Task: estimate the r²SCAN+U and HSE06 result for barbosalite (Fe3(PO4)2(OH)2).
Answer: ε_s 9.8

Q: What does r²SCAN give for Y3AlO6 (#148)?
A: The ε_s is 12.1.

Q: What does r²SCAN give for calcium metagermanate perovskite (#62)?
A: The ε_s is 18.1.
Experiment gives it a static permittivity of 25 (perovskite, approximate, decompressed high-pressure phase, infrared reflectivity).

Q: What does r²SCAN+U and HSE06 give for SrNi2O4 (#11)?
A: The ε_s is 10.7.

Task: estimate the r²SCAN and r²SCAN+rVV10 result for AgC2N2H4S (#2).
Answer: ε_s 5.8

Q: What does r²SCAN and r²SCAN+rVV10 give for HfSnSe3 (#62)?
A: The ε_s is 21.0.

Q: What does r²SCAN give for tetragonal samarium vanadate (#141)?
A: The ε_s is 10.7.
Measurements on it find a static permittivity of 11.7 (polycrystal, 96% dense, microwave dielectric measurement).

Task: estimate the r²SCAN and r²SCAN+rVV10 result for Ba6PdSe5 (#12).
Answer: ε_s 12.8

Task: estimate the r²SCAN result for thorium selenite (#14).
Answer: ε_s 11.0

Q: What does r²SCAN+U and HSE06 give for Mn2Pd3O8 (C2/m)?
A: The ε_s is 12.0.

Task: estimate the r²SCAN result for NaBa4B3N6 (#229).
Answer: ε_s 16.6

Task: estimate the r²SCAN+rVV10 and HSE06 result for AgMn2InSe4 (#121).
Answer: ε_s 8.7

Q: What does r²SCAN and r²SCAN+rVV10 give for Mg5TeSe4 (#156)?
A: The ε_s is 6.9.

Task: estimate the r²SCAN+U+rVV10 and HSE06 result for CoC4O4·4H2O (C2/c).
Answer: ε_s 6.2

Task: estimate the r²SCAN+U and HSE06 result for iron aluminate (#141).
Answer: ε_s 11.2

Q: What does r²SCAN and r²SCAN+rVV10 give for Mg2Al2Te2S3 (#164)?
A: The ε_s is 10.9.

Q: What does r²SCAN give for SnGeO3 (#148)?
A: The ε_s is 16.4.

Q: What does r²SCAN give for GaPOS3 (#1)?
A: The ε_s is 7.1.

Task: estimate the r²SCAN result for CASN (#4).
Answer: ε_s 10.6

Task: estimate the r²SCAN result for α-Y2NCl3.
Answer: ε_s 11.1

Q: What does r²SCAN and r²SCAN+rVV10 give for Sr2OTe (#129)?
A: The ε_s is 12.0.

Task: estimate the r²SCAN+U and HSE06 result for Zr2MoO6 (#2).
Answer: ε_s 22.4

Task: estimate the r²SCAN result for BiMgF5 (#15).
Answer: ε_s 11.7

Q: What does r²SCAN give for BeAl2SiN4 (I-42m)?
A: The ε_s is 8.6.